First-principles data

orthorhombic GeSi2 (Imm2) by GFN1-xTB (tight binding) -> mean atomic volume 22.7 Å³ per atom
rhombohedral lithium osmium iron nitride Li2OsFeN6 (R-3), at p = 8 GPa by MACE-MPA-0 (machine-learned potential) -> mean atomic volume 9.1 Å³ per atom
monoclinic hafnium tungsten sulfide HfWS4 (Pc) by PBE -> mean atomic volume 19.2 Å³ per atom
orthorhombic copper zinc fluoride CuZnF4 (Cmmm) by SevenNet-0 (machine-learned potential) -> mean atomic volume 11.9 Å³ per atom
orthorhombic tantalum vanadium niobium oxide Ta2VNbO10 (Amm2) by MACE-MPA-0 (machine-learned potential) -> mean atomic volume 17.0 Å³ per atom
tetragonal indium gallium aluminum phosphide In2GaAlP4 (P-42m) by PBE -> mean atomic volume 23.5 Å³ per atom
SnZrTi2O8 (Pmm2), at 6 GPa by PBEsol -> mean atomic volume 10.2 Å³ per atom
trigonal Pd3CoSe2Te2 (P3m1), (0001) in-plane biaxial strain of +1.2% by MACE-MPA-0 (machine-learned potential) -> mean atomic volume 19.8 Å³ per atom
orthorhombic In2Al2As3P (Pmm2) by r2SCAN -> mean atomic volume 24.8 Å³ per atom
half-Heusler YPdBi (F-43m) by r2SCAN -> mean atomic volume 24.9 Å³ per atom
InGa2ScN4 (P3m1), +1% uniaxial strain along [0001] by PBEsol -> mean atomic volume 13.1 Å³ per atom
1T-HfS2 by LDA -> mean atomic volume 20.5 Å³ per atom
hexagonal niobium phosphide NbP (P63/mmc), starting from the NiAs-type structure by PET-OMat-S (machine-learned potential) -> mean atomic volume 16.1 Å³ per atom
monoclinic indium gallium antimonide In2GaSb3 (Cc) by r2SCAN -> mean atomic volume 33.0 Å³ per atom
tetragonal KH2N (I-4), at p = 2 GPa by r2SCAN -> mean atomic volume 16.1 Å³ per atom; vs experiment: KH2N (P21/m) at ambient pressure: volume 13.86 Å³/atom (diffraction)
tetragonal lithium manganese antimonide LiMnSb2 (P4/nmm) by PBEsol -> mean atomic volume 21.1 Å³ per atom
rhombohedral MgSiN2 (R3m) by PBE+D3 -> mean atomic volume 10.9 Å³ per atom
W2S3Se (P-6m2), P-6m2 order with 20% unlike pairs by PET-OMat-S+D3(BJ) (machine-learned potential) -> mean atomic volume 18.2 Å³ per atom
Pt4S3Se3Te2 (Pm) by PBE+D3(BJ) -> mean atomic volume 20.6 Å³ per atom
hexagonal hafnium platinum silicide HfPt6Si6 (P6/mmm) by PBEsol -> mean atomic volume 15.3 Å³ per atom
hexagonal hafnium nitride HfN (P63/mmc), starting from the NiAs-type structure by PBE -> mean atomic volume 12.2 Å³ per atom; vs experiment: HfN (Fm-3m): volume 11.53 Å³/atom (diffraction)
orthorhombic tungsten vanadium oxide WVO4 (Cmmm), opposite spins on successive (010) layers by vdW-DF2 -> mean atomic volume 11.5 Å³ per atom
anti-Ruddlesden-Popper Ca4Sb2O, (001) in-plane biaxial strain of +0.8% by PBE+D3(BJ) -> mean atomic volume 25.3 Å³ per atom; vs experiment: unstrained Ca4Sb2O (I4/mmm): volume 25.53 Å³/atom (diffraction)
monoclinic GeSi3O8 (C2), at p = 12 GPa by SevenNet-l3i5 (machine-learned potential) -> mean atomic volume 11.0 Å³ per atom
GaAl2NSb2 (Imm2) by PET-OMAD-S (machine-learned potential) -> mean atomic volume 21.4 Å³ per atom
orthorhombic hafnium ruthenium iridium oxide HfRu2IrO8 (Pmmm), (100) in-plane biaxial strain of +4.5% by PBE -> mean atomic volume 12.0 Å³ per atom
orthorhombic barium strontium lead oxide BaSrPb2O6 (Imm2) by PET-MAD-S 1.6 (machine-learned potential) -> mean atomic volume 15.4 Å³ per atom
cubic gold indium selenide AuIn5Se8 (F-43m) by PBEsol -> mean atomic volume 25.9 Å³ per atom
tetragonal Fe-Pt-Ni compound FePt2Ni9 (P4/mmm), +1% [001] uniaxial strain by PET-OMat-S (machine-learned potential) -> mean atomic volume 11.8 Å³ per atom
rhombohedral iron nickel titanium oxide FeNiTi2O6 (R3) by PBE -> mean atomic volume 10.4 Å³ per atom
hexagonal cobalt telluride CoTe (P63/mmc) by SevenNet-0 (machine-learned potential) -> mean atomic volume 17.5 Å³ per atom
hexagonal niobium ruthenium nitride NbRuN2 (P-6), at p = 4.5 GPa by PET-OMat-S (machine-learned potential) -> mean atomic volume 11.1 Å³ per atom